C16 Zr2Ni / r2SCAN / volume 18.3 Å³/atom [experiment: volume = 18.47 Å³/atom (diffraction)]
FeRuSi (space group Cmcm) / r2SCAN / volume 12.4 Å³/atom
Cu3Zn2O5 (space group P-1) / r2SCAN / volume 11.3 Å³/atom
LaGaWO6 (space group R3) / r2SCAN / volume 12.6 Å³/atom